Calculated properties

compound	symmetry	case	theory	remark	result	lab value
hcp Hf	-	-	PBEsol+SOC	-	DOS near EF (about ±0.2 eV) 0.835 states/eV per atom	-
cubic perovskite SrNbO3	-	-1.5% uniaxial strain along [110], other dimensions held	DFT (LDA)	doubtful	DOS near EF (about ±0.2 eV) 0.222 states/eV per atom	-
SrAg2Si2	I4/mmm	at 1 GPa	DFT (LDA)	-	DOS near EF (about ±0.2 eV) 0.280 states/eV per atom	-
CrSi2	I4/mmm, tetragonal	-	DFT-PBE	doubtful	DOS near EF (about ±0.2 eV) 0.103 states/eV per atom	-
CoFe	Pm-3m	-	LAK	-	DOS near EF (about ±0.2 eV) 0.270 states/eV per atom; spin polarization near the Fermi level -2.55 %; largest atomic spin magnetic moment 3.143 Bohr magnetons	ordered moment 2.9 μB (for Fe)
LiYAgP2	Pmmm, orthorhombic	-	DFT-PBE	-	DOS near EF (about ±0.2 eV) 0.387 states/eV per atom	-
TaN	P-62m	-	DFT-PBE	-	DOS near EF (about ±0.2 eV) 0.099 states/eV per atom; directionally averaged bare plasma frequency 3.195 eV; ab-plane unscreened plasma frequency 3.193 eV; intraband plasma energy for polarisation parallel to the c axis 3.197 eV; directionally averaged resistivity–mean free path product 34.96 10⁻¹⁶ Ω m²; basal-plane resistivity scaling figure of merit (ρ0λ) 33.79 10⁻¹⁶ Ω m²	-
HfMoCN	P3m1	+4.5% shear strain between [11-20] and [0001]	DFT-PBE	-	DOS near EF (about ±0.2 eV) 0.374 states/eV per atom; average Fermi velocity 3.821 10⁵ m/s; elastic strain energy 8.233 meV atom⁻¹; shearing stress (τ) 5.340 GPa	-
VNbCP	P-6m2, hexagonal	-2.4% biaxial strain in the (10-10) plane	MS2	doubtful: the k-mesh, or the interpolation on it, may be too coarse	DOS near EF (about ±0.2 eV) 0.358 states/eV per atom	-
ReSSe	P63mc, hexagonal	at 3 GPa	rev-vdW-DF2	-	DOS near EF (about ±0.2 eV) 0.715 states/eV per atom	-
Nb3ZrCN3	Pm, monoclinic	-	DFT-r2SCAN	-	DOS near EF (about ±0.2 eV) 0.367 states/eV per atom	-
Cu4Al3	C2/m	-2% biaxial strain in the (001) plane	DFT-PBEsol	-	DOS near EF (about ±0.2 eV) 0.253 states/eV per atom; elastic strain energy 6.192 meV atom⁻¹; average in-plane stress (σxx + σyy)/2 (tensile > 0) -4.222 GPa	-
Te	Pm-3m, cubic	-1% biaxial strain in the (001) plane	WC	-	DOS near EF (about ±0.2 eV) 0.538 states/eV per atom; average Fermi velocity 16.14 10⁵ m/s	-
AuYO2	P3m1, trigonal	-	DFT-PBE	-	DOS near EF (about ±0.2 eV) 0.268 states/eV per atom; average Fermi velocity 3.746 10⁵ m/s	-
Zr2HfS6	I4/mmm, tetragonal	at 6 GPa	revTPSS	-	DOS near EF (about ±0.2 eV) 0.163 states/eV per atom	-
hexagonal ReB2	-	at 2 GPa	DFT-r2SCAN	-	DOS near EF (about ±0.2 eV) 0.196 states/eV per atom; melting temperature 2621 K	ReB2 (P63/mmc) at ambient pressure: melting point 2670 K (roughly, by thermal analysis)
LuNi2B2C	I4/mmm, tetragonal	-	RPBE	-	DOS near EF (about ±0.2 eV) 0.488 states/eV per atom	-
CaCuH3	Pm-3m, cubic	-	DFT (LDA)	-	DOS near EF (about ±0.2 eV) 0.040 states/eV per atom	-
TiRu	Pm-3m, cubic	on the lattice of ZrRu	DFT-PBEsol	-	DOS near EF (about ±0.2 eV) 0.275 states/eV per atom; average Fermi velocity 5.756 10⁵ m/s	-
Sb4PAs3	Pmm2, orthorhombic	on the lattice of In4PAs3	DFT-r2SCAN	-	DOS near EF (about ±0.2 eV) 0.484 states/eV per atom	-
WGeSi	Cmmm	+2.4% biaxial strain in the (001) plane, other dimensions held	DFT-PBEsol	-	DOS near EF (about ±0.2 eV) 0.240 states/eV per atom	-
RhCuAl4	P4/mmm	at 2.5 GPa	DFT (LDA)	-	DOS near EF (about ±0.2 eV) 0.462 states/eV per atom	-
K2OsBr6	Fm-3m, cubic	+1% uniaxial strain along [001]	RPBE	-	DOS near EF (about ±0.2 eV) 0.532 states/eV per atom; spin polarization near the Fermi level -98.85 %; largest atomic spin magnetic moment 1.314 Bohr magnetons	-
cubic Laves phase MgCu2	-	at 10 GPa	DFT-PBE	-	DOS near EF (about ±0.2 eV) 0.409 states/eV per atom	-